Li3Ge (Fm-3m, cubic)
functional: r2SCAN+rVV10
near-Fermi-level density of states (DOS, window half-width ≈ 0.2 eV): 0.323 states/eV per atom
average Fermi velocity: 7.783 10⁵ m/s

Al6CrZr (P4/mmm, tetragonal)
functional: DFT (LDA)
near-Fermi-level density of states (DOS, window half-width ≈ 0.2 eV): 0.484 states/eV per atom
spin polarisation of the electronic states near the Fermi level: 32.27 %
max. atomic spin moment ms: 1.359 μB
magnetocrystalline anisotropy energy E_MCA (positive favors an easy axis): 0.003 meV/atom
magnetocrystalline anisotropy constant K (K > 0 for an easy axis): 0.026 MJ/m³
local orbital moment on the most magnetic species: -0.013 μB

Cu2SrO3 (Cmmm, orthorhombic), uniaxial [001] strain of -1.5%
functional: DFT (PBEsol)
near-Fermi-level density of states (DOS, window half-width ≈ 0.2 eV): 0.313 states/eV per atom
strain-induced change in total energy: 1.126 meV/atom
uniaxial stress (+ tensile, − compressive): -1.498 GPa

hexagonal tantalum disilicide, under biaxial strain of -0.75% in the (0001) plane
functional: SCAN
near-Fermi-level density of states (DOS, window half-width ≈ 0.2 eV): 0.348 states/eV per atom

AuPbSb (F-43m)
functional: DFT (PBEsol)
near-Fermi-level density of states (DOS, window half-width ≈ 0.2 eV): 0.311 states/eV per atom
average Fermi velocity: 7.219 10⁵ m/s

AlPt (P63/mmc, hexagonal)
functional: DFT (PBEsol)
near-Fermi-level density of states (DOS, window half-width ≈ 0.2 eV): 0.247 states/eV per atom
average Fermi velocity: 9.900 10⁵ m/s
G_Hill: 36.33 GPa
modulus of elasticity (Hill average): 101.3 GPa
c11: 170.7 GPa
c12: 158.6 GPa

TiPbS3 (Pm-3m, cubic)
functional: DFT (PBEsol)
near-Fermi-level density of states (DOS, window half-width ≈ 0.2 eV): 0.324 states/eV per atom

AlV2B2 (Cmmm, orthorhombic)
functional: DFT (LDA)
near-Fermi-level density of states (DOS, window half-width ≈ 0.2 eV): 1.029 states/eV per atom
spin polarisation of the electronic states near the Fermi level: 0.40 %
max. atomic spin moment ms: 0.226 μB

CoCu3 (Cmmm)
functional: HISS
near-Fermi-level density of states (DOS, window half-width ≈ 0.2 eV): 0.217 states/eV per atom
spin polarisation of the electronic states near the Fermi level: -10.03 %
max. atomic spin moment ms: 1.907 μB

MnCoGe (P63/mmc)
functional: DFT (r2SCAN)
near-Fermi-level density of states (DOS, window half-width ≈ 0.2 eV): 0.387 states/eV per atom
spin polarisation of the electronic states near the Fermi level: -1.25 %
max. atomic spin moment ms: 3.663 μB
measured: ordered moment 2.4 μB (hexagonal Ni2In-type, for Mn, NMR)

ZrTi2Si2 (P4/mbm), -2% uniaxial strain along [001]
functional: OFR2
near-Fermi-level density of states (DOS, window half-width ≈ 0.2 eV): 0.776 states/eV per atom

hcp Ni (P63/mmc), -1% biaxial strain in the (10-10) plane
functional: DFT (LDA)
near-Fermi-level density of states (DOS, window half-width ≈ 0.2 eV): 1.932 states/eV per atom
average Fermi velocity: 1.997 10⁵ m/s
spin polarisation of the electronic states near the Fermi level: -82.19 %
max. atomic spin moment ms: 0.612 μB
strain-induced change in total energy: 2.957 meV/atom
average of the two in-plane principal stresses (tension taken as positive): -4.349 GPa
measured: unstrained Ni (Fm-3m): ordered moment 0.6 μB (for Ni, reduced to saturation at 0 K)

ZnNaCs2F6 (Fm-3m, cubic), under biaxial strain of -0.5% in the (111) plane
functional: hybrid DFT (HSE06)
remark: doubtful: the average over energy may be far from the value at the Fermi level itself, and can even change the other way
near-Fermi-level density of states (DOS, window half-width ≈ 0.2 eV): 0.847 states/eV per atom

PtBaN (P42/mmc, tetragonal), [100]–[001] shear strain: +6.75%
functional: DFT (PBEsol)
near-Fermi-level density of states (DOS, window half-width ≈ 0.2 eV): 0.284 states/eV per atom
strain-induced change in total energy: 9.775 meV/atom
τ: 2.280 GPa

W2NiCoP4 (P-3m1, trigonal), external pressure of 3 GPa
functional: DFT (PBEsol)
near-Fermi-level density of states (DOS, window half-width ≈ 0.2 eV): 0.313 states/eV per atom

AlHgAg2Sc4 (R-3m, rhombohedral), lattice parameters set to Sc4Ag2ZnAl values
functional: MS-PBEl
near-Fermi-level density of states (DOS, window half-width ≈ 0.2 eV): 0.676 states/eV per atom

Cu (Im-3m), at 2 GPa
functional: rVV10
near-Fermi-level density of states (DOS, window half-width ≈ 0.2 eV): 0.317 states/eV per atom
average Fermi velocity: 10.73 10⁵ m/s

Fe6PtCo (P-6m2, hexagonal)
functional: DFT (r2SCAN)
remark: not the ground state
near-Fermi-level density of states (DOS, window half-width ≈ 0.2 eV): 0.611 states/eV per atom
spin polarisation of the electronic states near the Fermi level: -56.10 %
max. atomic spin moment ms: 3.013 μB

CoBa4 (Pm-3m, cubic)
functional: DFT (LDA)
near-Fermi-level density of states (DOS, window half-width ≈ 0.2 eV): 1.634 states/eV per atom
G_Hill: 7.77 GPa
modulus of elasticity (Hill average): 21.04 GPa
c11: 28.26 GPa
c12: 21.76 GPa
c44: 13.74 GPa

Co6MoNb (P4/mmm, tetragonal)
functional: r2SCAN+rVV10
near-Fermi-level density of states (DOS, window half-width ≈ 0.2 eV): 0.864 states/eV per atom
spin polarisation of the electronic states near the Fermi level: -54.05 %
max. atomic spin moment ms: 1.606 μB

tetramanganese nitride (Pm-3m, cubic)
functional: DFT (PBEsol)
remark: doubtful
near-Fermi-level density of states (DOS, window half-width ≈ 0.2 eV): 0.970 states/eV per atom
spin polarisation of the electronic states near the Fermi level: 59.77 %
max. atomic spin moment ms: 3.049 μB
measured: ordered moment 4 μB (for Mn, corner site, approximate)

Ca3MgZn2N2Bi2 (Pm, monoclinic)
functional: vdW-DF3-opt1
near-Fermi-level density of states (DOS, window half-width ≈ 0.2 eV): 0.109 states/eV per atom

U2Rh2In (P4/mbm)
functional: rev-vdW-DF2+SOC
near-Fermi-level density of states (DOS, window half-width ≈ 0.2 eV): 2.130 states/eV per atom
max. atomic spin moment ms: 0.960 μB
maximum absolute site-resolved orbital moment m_orb: 1.412 μB

Sn2NbS5Se (P3m1, trigonal)
functional: DFT (LDA)
near-Fermi-level density of states (DOS, window half-width ≈ 0.2 eV): 0.279 states/eV per atom

fcc tantalum
functional: OFR2
near-Fermi-level density of states (DOS, window half-width ≈ 0.2 eV): 1.175 states/eV per atom
average Fermi velocity: 5.673 10⁵ m/s
relative energy E_rel (reference: Pm-3n structure): 222.6 meV/atom

Ti2Ag3 (I4/mmm), at 10 GPa
functional: rMS-RPBEl
near-Fermi-level density of states (DOS, window half-width ≈ 0.2 eV): 0.647 states/eV per atom
spin polarisation of the electronic states near the Fermi level: 6.35 %
max. atomic spin moment ms: 0.746 μB

Al4Ni3Co (Pmmm, orthorhombic), under biaxial strain of +2% in the (100) plane
functional: DFT (LDA)
near-Fermi-level density of states (DOS, window half-width ≈ 0.2 eV): 0.468 states/eV per atom

Cu7Ir (P4/mmm, tetragonal), [100]–[001] shear strain: +1.8%
functional: vdW-DF-C09
near-Fermi-level density of states (DOS, window half-width ≈ 0.2 eV): 0.464 states/eV per atom

ZnTa3 (Pm-3n, cubic)
functional: DFT (r2SCAN)
remark: doubtful
near-Fermi-level density of states (DOS, window half-width ≈ 0.2 eV): 1.192 states/eV per atom

AuMgP (P63/mmc, hexagonal)
functional: BLYP
near-Fermi-level density of states (DOS, window half-width ≈ 0.2 eV): 0.196 states/eV per atom

Ti2Sr2As2OF2 (I4/mmm, tetragonal)
functional: DFT (r2SCAN)
near-Fermi-level density of states (DOS, window half-width ≈ 0.2 eV): 0.376 states/eV per atom

Al5AgCu4 (P4/mmm, tetragonal), uniaxial [110] strain of +2.4%
functional: DFT (LDA)
near-Fermi-level density of states (DOS, window half-width ≈ 0.2 eV): 0.314 states/eV per atom